{"formula": "(100)-oriented intermetallic Cu₂ZnAl₂ surface", "sg": "Pmmn", "case": "4.1 Å slab", "xc": "HISS", "calculated Eg [eV]": 0.00}
{"formula": "Ge4Se5O3", "sg": "P1", "xc": "evGW@r2SCAN", "calculated Eg [eV]": 3.51}
{"formula": "HfTa₄Si₃ (hafnium tantalum silicide)", "sg": "I4/mcm", "case": "(100) face, 10.0 Å slab", "xc": "HSE12s", "calculated Eg [eV]": 0.00}
{"formula": "GeNi₃Te₂", "sg": "P6₃/mmc", "xc": "PBEsol+DMFT", "calculated Eg [eV]": 0.00}
{"formula": "intermetallic Sc₃Ru₂NiSn₃", "sg": "P6̄2m", "xc": "PBEsol", "calculated Eg [eV]": 0.00}
{"formula": "rock-salt LuS", "sg": "Fm3̄m", "xc": "SOGGA", "calculated Eg [eV]": 0.00}
{"formula": "Fe2Nb2O7", "sg": "C2/m", "xc": "HSE06", "calculated Eg [eV]": 1.14}
{"formula": "TiSe₂ (titanium selenide)", "sg": "P3̄c1", "case": "sheet, 2L", "xc": "HSE06+D3(BJ)", "remark": "doubtful", "calculated Eg [eV]": 0.29, "experiment": "TiSe2 (P-3c1): band gap = 0.09 eV (film, 3 layers, 10 K, ARPES)"}
{"formula": "TiV₂C₂ (titanium vanadium carbide)", "sg": "R3̄m", "case": "(112̄0) face, 10.3 Å slab", "xc": "HSE06", "calculated Eg [eV]": 0.00}
{"formula": "(110)-oriented intermetallic Rh₄Co surface", "sg": "I4/m", "case": "12.5 Å slab", "xc": "HSE06", "calculated Eg [eV]": 0.00}
{"formula": "(010)-oriented ordered Mg₀.₅Zn₀.₅Te surface", "sg": "Pna2₁", "case": "4.4 Å slab", "xc": "HSE06", "calculated Eg [eV]": 3.72}
{"formula": "intermetallic LaYMg₅Cd", "sg": "P4/mmm", "xc": "HSE06", "calculated Eg [eV]": 0.00}
{"formula": "Ni2AuCuSn4", "sg": "P-3m1", "case": "(10-10) surface, 3.5 Å film", "xc": "r2SCAN", "calculated Eg [eV]": 0.00}
{"formula": "α-BaCu₂S₂", "xc": "HSE06", "calculated Eg [eV]": 2.12, "experiment": "band gap = 2.3 eV (α)"}
{"formula": "Sc₂NbVO₈ (scandium niobium vanadium oxide)", "sg": "Amm2", "xc": "HSE06", "calculated Eg [eV]": 4.94}
{"formula": "PtSSe₃Sn", "sg": "Cm", "case": "sheet, 2L", "xc": "HSE06+D3", "calculated Eg [eV]": 1.44}